Simulation summary

formula, symmetry, system, theory, remark, result, measured
BiTe3Y4, I4/mmm, -, LDA, doubtful: it includes the strain energy of another functional's geometry, ΔE_f -1.34 eV per atom, -
HfO8TiV2, Pm, -, PET-OMat-S (machine-learned potential), -, "Hill-averaged shear modulus G_H 24.73 GPa; Young's modulus E in the Hill approximation 67.39 GPa; highest Γ-point phonon frequency of the simulation cell 955.0 1/cm; excess enthalpy over a mechanical mixture of Pmc21 TiVO4 and Pmc21 HfVO4 -0.029 meV atom⁻¹; ν (Hill average) 0.362; speed of sound (longitudinal, polycrystalline) 5.669 km/s", -
Ge5Si3C6, Cm, -, HSE06, -, DOS near E_F (about ±0.4 eV) 0.091 states/eV per atom, -
H-type La2Si2O7, P-1, -, r2SCAN, -, ΔE_f -3.49 eV per atom, -
Ga4NP2As, Cm, "Si substituting for N, 1 in 4", HSE06, doubtful: it includes the strain energy of another functional's geometry, substitutional energy 1.09 eV, -
Fe4Ga4Y3, I-42m, "neutral V_Ga defect, calculated in a cell of 33 atoms", HSE06, -, DOS near E_F (about ±0.4 eV) 0.474 states/eV per atom; spin polarisation near the Fermi level -8.42 %, -
MoNb2Ta2W7, P3m1, "Ti_Nb defect (14-fold site), 1 of 6 replaced", r2SCAN+SOC, doubtful, DOS near E_F (about ±0.4 eV) 0.506 states/eV per atom, -
MoTa7, P2/m, "W_Ta defect (site 2 of 4), 1 of 28 replaced", PBEsol, -, DOS near E_F (about ±0.4 eV) 1.170 states/eV per atom, -
C2NbSc, P63/mmc, "W_Sc defect, 1 of 8 replaced", PBEsol, -, substitutional energy 0.45 eV, -
ordered In0.75Ga0.25P, P-4m2, "Pb_Ga defect, 1 of 4 replaced", HSE06, -, calculated widest gap in the density of states around E_F 0.726 eV; calculated HOMO-LUMO energy gap ΔE_HL 0.000 eV, "In0.75Ga0.25P (P63mc): band gap 1.6 eV (nanostructure, 10 K, photoluminescence assigned to band-to-band emission)"
GaTaO4, Pnc2, "neutral Ga-on-Ta antisite, 24-atom cell, from the pure elements", r2SCAN, -, ΔE_f 8.07 eV, -
Ba3Pd4Zn4, I-42m, "Au_Zn defect, 1 of 12 replaced", HSE06, -, substitutional energy -0.24 eV, -
O3Te, R-3c, "Ca_Te defect, 1 of 8 replaced", TM, -, total spin moment per cell 4 μ_B; largest local magnetic moment (spin contribution) 0.381 μ_B, -
MoN4TaW2 (11-20), P-6m2, film thickness 4.3 Å, AM05, -, E_vac − E_F 3.71 eV, -
Al2SeSi, I-42d, -, HSE06, -, calculated minimum direct band gap 1.968 eV; hole effective mass m_h* harmonically averaged over directions 0.544 m0, -
BaRh2Zn (11-20), R3m, film thickness 6.6 Å, r2SCAN, -, E_vac − E_F 3.11 eV, -
Ag2EuSi2, Fmmm, -, TASK, -, calculated bandgap 0.00 eV, -
MoPtTi3 (001), Cmcm, film thickness 4.4 Å, EAM (force field), -, surface formation energy 1.65 J m-2, -
O4Rb3Tc, I-42m, -, SG4, -, Hill-averaged shear modulus G_H 9.91 GPa; Young's modulus E in the Hill approximation 26.43 GPa; single-crystal elastic constant C11 64.49 GPa; single-crystal elastic constant C12 20.53 GPa; single-crystal elastic constant C13 20.77 GPa; single-crystal elastic constant C33 22.59 GPa, -
I6Rb2Ru (111), Fm-3m, film thickness 12.7 Å, r2SCAN, -, largest local magnetic moment (spin contribution) 1.514 μ_B, -
Pt3S8Sn, P2/m, -, PET-MAD-S 1.6 (machine-learned potential), doubtful: it includes the strain energy of another functional's geometry, ΔE_f -0.50 eV per atom, -
ordered W0.75Mo0.25, P4/mmm, "neutral Mo_W defect (next to 4 Mo and 4 W), calculated in a cell of 32 atoms", r2SCAN, -, average outward breathing displacement of the defect's nearest neighbours -0.002 Å; greatest distance moved by any host atom 0.002 Å, -
Ge4Ir, P3121, "As_Ge defect (site 2 of 3), 1 of 24 replaced", r2SCAN, -, unit-cell edge length a 6.242 Å; lattice parameter c 7.796 Å; mean distance between the dopant and its 4 nearest neighbours 2.559 Å; relative change in volume per atom -0.024 %, -
In2Sn2Sr3, Immm, -, PBEsol, -, "DOS near E_F (about ±0.2 eV) 0.314 states/eV per atom; Hill-averaged shear modulus G_H 22.87 GPa; Young's modulus E in the Hill approximation 56.73 GPa; ν (Hill average) 0.240; speed of sound (longitudinal, polycrystalline) 3.567 km/s; aggregate shear-wave velocity V_S 2.086 km/s", -
IrPt (001), I41/amd, film thickness 3.9 Å, optPBE-vdW, doubtful: it includes the strain energy of another functional's geometry, surface formation energy 2.37 J m-2, -
HgP2Sr2, Cmc21, "neutral V_Sr defect (5-fold site), relative to the pure elements, supercell of 30 atoms", r2SCAN, doubtful, ΔE_f 4.78 eV, -
ordered ZnS0.5Se0.5, Pm, "neutral Se_S defect (site 3 of 4), relative to the pure elements, supercell of 32 atoms", LDA, doubtful: it includes the strain energy of another functional's geometry, ΔE_f 0.36 eV, -
Bi2GeSe4, R-3m, "Ti_Bi defect, 1 of 8 replaced", RS-DDH, -, calculated widest gap in the density of states around E_F 0.364 eV; calculated HOMO-LUMO energy gap ΔE_HL 0.233 eV; total spin moment per cell 1 μ_B; largest local magnetic moment (spin contribution) 0.887 μ_B, -
TaFeGe, P-62m, "(10-10) surface, 21.4 Å film", PBEsol, -, magnetic moment 0.13 μ_B/atom, -
Ni3Pt (10-10), R-3m, film thickness 6.8 Å, HISS, -, calculated bandgap 0.00 eV, -
Hf4MnRh3, P4/mmm, "Pt_Rh defect (next to 8 Hf and 6 Rh), 1 of 12 replaced", r2SCAN, -, DOS near E_F (about ±0.4 eV) 0.624 states/eV per atom, -
zinc-blende BeO (110), -, film thickness 5.4 Å, PBEsol, -, EA 1.62 eV, BeO (P63mc): electron affinity 1.5 eV